## tetragonal ordered Mg0.5Zn0.5SnAs2 [#82], under biaxial strain of +2% in the (100) plane
r2SCAN meta-GGA results
cell volume per atom: 27 Å^3/atom

## half-Heusler ZrNiGe [#216], under biaxial strain of -1.5% in the (001) plane
evGW0@r2SCAN results
computed direct band gap: 1.833 eV

## orthorhombic Ca1 Fe2 O3 [#71]
DFT (PBEsol) results
computed band-gap energy: 0.0 eV

## tetragonal Li3 O4 Re1 [#121], pressurized to 5 GPa
SCAN+rVV10 results
cell volume per atom: 10 Å^3/atom

## orthorhombic Cu4 Ni2 Pt1 Rh1 [#42]
DFT-LDA results
magnetic moment per atom: 0.1 μB per atom

## cubic Ag2 Al1 Li1 [#225]
r2SCAN meta-GGA results
EPC constant λ: 0.300
mean free path l_e of conduction electrons at 300 K: 18.93 nm

## triclinic ordered YClI0.5Br1.5 [#1]
HSE06+D3 results
cell volume per atom: 37 Å^3/atom

## orthorhombic ordered CsCo2Se1.5S0.5 [#38]
HSE06 hybrid DFT results
remark: doubtful
cell volume per atom: 24 Å^3/atom

## hexagonal Ag1 As1 La1 [#194]
r2SCAN meta-GGA results
E_form: -0.9 eV/atom

## monoclinic ordered Hf1.5Ti0.5RuPtSb2 [#5]
DFT (PBEsol) results
K_0: 156 GPa

## trigonal Li2PbF6 (lithium hexafluoroplumbate) [#162]
HSE06 hybrid DFT results
K_0: 58 GPa

## rhombohedral Pt1 Te1 [#166]
HSE06+D3(BJ) results
cell volume per atom: 21 Å^3/atom
experiment: volume = 22.65 Å³/atom (diffraction)

## LiAgSe [F-43m], on the lattice of LiAgTe
HSE06 hybrid DFT results
computed band-gap energy: 0.3 eV

## rhombohedral ordered Cd0.25Hg0.25Zn0.5S [#160], -3% strain applied along the [11-20] axis
HSE06 hybrid DFT results
minimum optical phonon frequency ω_min at the Γ point (imaginary modes negative): 28.68 1/cm

## tetragonal In4 Lu3 Sc1 [#139]
HSE06 hybrid DFT results
density of states within about 0.4 eV of the Fermi energy: 0.602 states/eV per atom
G_VRH: 35.88 GPa
E_VRH: 90.42 GPa
highest zone-center phonon frequency of the computed cell: 191.6 1/cm
ΔH_mix relative to ScIn (P4/mmm) and LuIn (P4/mmm): 9.836 meV/atom
Poisson's ratio ν_H in the Hill approximation: 0.260

## Hf3Mn2Pd [P4/mmm]
BLYP results
E_form: -0.4 eV/atom

## Cs2KPdCl5F [Cm]
SevenNet-l3i5 (machine-learned potential) results
E_form: -1.6 eV/atom

## Be2Zn3Se4Te [Imm2]
PET-MAD-S 1.6+D3(BJ) (machine-learned potential) results
remark: without LO-TO splitting
highest phonon wavenumber at q = 0 (without LO–TO splitting): 536 1/cm

## rhombohedral NaSbF6 (sodium hexafluoroantimonate) [#148]
DFT-LDA results
remark: doubtful
m_h* (harmonic average over directions): 7.091 m0

## monoclinic ordered SrGe2Sb1.5As0.5 [#8]
HSE06 hybrid DFT results
computed band-gap energy: 0.3 eV

## orthorhombic ordered Zr0.25Hf0.75C [#65]
LAK results
cell volume per atom: 13 Å^3/atom

## orthorhombic Br1 Cl2 F4 I1 K4 [#38], under biaxial strain of -3% in the (001) plane
ωB97X results
computed direct band gap: 8.338 eV

## rhombohedral Al1 N4 Sc2 Y1 [#166]
r2SCAN+D3(BJ)-ATM results
m_e*: 0.29 m0

## rhombohedral F6 Ni1 Zr1 [#148]
r2SCAN meta-GGA results
remark: without LO-TO splitting
highest phonon wavenumber at q = 0 (without LO–TO splitting): 669 1/cm

## Au2HgGeS2Te2 [C2]
HSE06 hybrid DFT results
computed band-gap energy: 1.7 eV

## cubic Cu3 Ta1 [#225]
DFT (PBEsol) results
remark: without LO-TO splitting
highest phonon wavenumber at q = 0 (without LO–TO splitting): 223 1/cm

## tetragonal I1 K2 N3 [#127]
r2SCAN meta-GGA results
E_form: -0.8 eV/atom

## monoclinic Br4 C6 O6 Ru2 [#12]
r2SCAN+D3(BJ) results
remark: without LO-TO splitting
highest phonon wavenumber at q = 0 (without LO–TO splitting): 2176 1/cm

## reidite (zirconium silicate)
HISS results
computed direct band gap: 7.060 eV

## monoclinic Ag1 Hg2 Mg2 Zn1 [#12]
HSE06 hybrid DFT results
transverse sound velocity v_t of the polycrystalline aggregate: 1.742 km s⁻¹
elastic Debye temperature θ_D: 213.3 K

## hexagonal Cs1 Cu1 Te1 [#194]
PET-OMat-S+D3(BJ) (machine-learned potential) results
K_0: 30 GPa

## rhombohedral ordered Rb0.5K0.5Se3At [#146]
PET-MAD-S 1.6 (machine-learned potential) results
remark: without LO-TO splitting
highest phonon wavenumber at q = 0 (without LO–TO splitting): 269 1/cm